First-principles data

DFT-PBEsol gives YAlO$_{3}$ (space group R$\bar{3}$) (pressure: 4.5 GPa) a lattice constant a of 5.170 Å, a lattice constant c of 14.16 Å, a density of 4.982 g/cm³ and a mean distance to the nearest neighbour of 1.951 Å. As measured, YAlO3 (orthorhombic, Pnma) has a density of 5.35 g/cm³ (single crystal, undoped).
DFT-PBEsol gives Hf$_{3}$Al$_{3}$C$_{5}$ (space group P6$_{3}$/mmc) a lattice constant a of 3.308 Å, a lattice constant c of 27.26 Å, a density of 8.700 g/cm³, a mean distance to the nearest neighbour of 2.121 Å, a shortest distance from C to its first shell of neighbours of 1.910 Å and a longest distance from C to its first shell of neighbours of 2.336 Å.
DFT (r2SCAN) gives Ta$_{5}$B$_{6}$ (space group Cmmm) a lattice constant a of 3.144 Å, a lattice constant b of 22.65 Å, a lattice constant c of 3.287 Å, a density of 13.76 g/cm³ and a mean distance to the nearest neighbour of 2.092 Å. As measured, Ta5B6 (Cmmm) has a = 3.139, b = 22.602, c = 3.289 Å (diffraction, on the paper's own axes).
PBE+D3(BJ) predicts that Mo$_{2}$Re$_{2}$S$_{7}$Se (space group P3m1) (biaxial ε$_{∥}$ = +3%, (0001) plane) has a lattice constant a of 3.240 Å, a lattice constant c of 23.78 Å, a density of 6.666 g/cm³, a mean distance to the nearest neighbour of 2.416 Å, a shortest distance from Se to its first shell of neighbours of 2.566 Å and a longest distance from Se to its first shell of neighbours of 2.566 Å.
DFT (r2SCAN) predicts that Ga (space group I-43d) (-0.8% uniaxial strain along [111]) has a lattice constant a of 5.977 Å, a density of 6.506 g/cm³, a mean distance to the nearest neighbour of 2.785 Å, a shortest distance from Ga to its first shell of neighbours of 2.785 Å, a longest distance from Ga to its first shell of neighbours of 2.805 Å and a mean transverse strain of 0.351 %. In experiments on unstrained Ga (orthorhombic, Cmce), the density is 5.93 g/cm³ (298 K).
DFT (r2SCAN) gives Ba$_{3}$TaTi$_{2}$O$_{9}$ (space group P4/mmm) (pressure: 3 GPa) a lattice constant a of 4.014 Å, a lattice constant c of 12.08 Å, a density of 7.105 g/cm³, a mean distance to the nearest neighbour of 2.146 Å, a shortest distance from Ta to its first shell of neighbours of 1.987 Å and a longest distance from Ta to its first shell of neighbours of 2.007 Å.
DFT-PBEsol predicts that CoPdNi (space group P3m1) has a lattice constant a of 2.591 Å, a lattice constant c of 6.195 Å, a density of 10.33 g/cm³ and a mean distance to the nearest neighbour of 2.470 Å.
DFT-PBE predicts that MgCdZn$_{2}$O$_{4}$ (space group Amm2) (ε_[010] = +0.75%, uniaxial) has a lattice constant a of 3.345 Å, a lattice constant b of 8.054 Å, a lattice constant c of 8.358 Å, a density of 4.889 g/cm³, a mean distance to the nearest neighbour of 2.016 Å and a shortest distance from Cd to its first shell of neighbours of 2.150 Å.
DFT-PBE predicts that Pb$_{2}$ZrTiO$_{6}$ (space group Pmm2) has a lattice constant a of 4.022 Å, a lattice constant b of 7.965 Å, a lattice constant c of 4.501 Å, a density of 7.479 g/cm³ and a mean distance to the nearest neighbour of 2.039 Å.
DFT-PBEsol gives MnMg$_{3}$SeTe$_{3}$ (space group Amm2) (pressure: 4 GPa) a lattice constant a of 4.330 Å, a lattice constant b of 8.604 Å, a lattice constant c of 12.10 Å, a density of 4.345 g/cm³, a mean distance to the nearest neighbour of 2.586 Å and a mean distance from the Mg site to its 4 nearest neighbours of 2.665 Å.
DFT-PBE predicts that PbBi$_{2}$Te$_{4}$ (space group I$\bar{4}$m2) has a lattice constant a of 6.373 Å, a lattice constant c of 12.76 Å, a density of 7.280 g/cm³ and a mean distance to the nearest neighbour of 3.144 Å. In the lab, PbBi2Te4 (trigonal, R-3m) shows a density of 7.93 g/cm³ (X-ray density).
DFT-PBEsol predicts that SnGeSi10 (space group Cm) (+2.4% biaxial strain in the (001) plane) has a lattice constant a of 17.50 Å, a lattice constant b of 4.010 Å, a lattice constant c of 7.764 Å, a density of 2.961 g/cm³, a mean distance to the nearest neighbour of 2.396 Å and a shortest distance from Si to its first shell of neighbours of 2.351 Å.
rev-vdW-DF2 predicts that Al$_{2}$B$_{4}$N$_{5}$P (space group P3m1) has a lattice constant a of 2.666 Å, a lattice constant c of 18.39 Å, a density of 2.909 g/cm³ and a mean distance to the nearest neighbour of 1.714 Å.
DFT-PBE predicts that Fe$_{8}$Co$_{5}$Ni$_{3}$ (space group P2/m) (biaxial ε$_{∥}$ = -0.8%, (001) plane) has a lattice constant a of 6.079 Å, a lattice constant b of 3.044 Å, a lattice constant c of 9.931 Å, a density of 8.348 g/cm³, a mean distance to the nearest neighbour of 2.449 Å and a shortest distance from Co to its first shell of neighbours of 2.433 Å.
rVV10 predicts that WMo$_{3}$O$_{12}$ (space group Pm) (biaxial ε$_{∥}$ = -2.4%, (001) plane) has a lattice constant a of 3.813 Å, a lattice constant b of 3.641 Å, a density of 5.385 g/cm³, a mean distance to the nearest neighbour of 1.779 Å, a shortest distance from Mo to its first shell of neighbours of 1.688 Å and a longest distance from Mo to its first shell of neighbours of 2.076 Å.
DFT-PBE predicts that Bi$_{2}$TiWO$_{8}$ (space group C2) (ε_[010] = +1.2%, uniaxial) has a lattice constant a of 7.132 Å, a lattice constant b of 11.59 Å, a lattice constant c of 5.050 Å, a density of 8.026 g/cm³, a mean distance to the nearest neighbour of 1.946 Å and a shortest distance from W to its first shell of neighbours of 1.839 Å.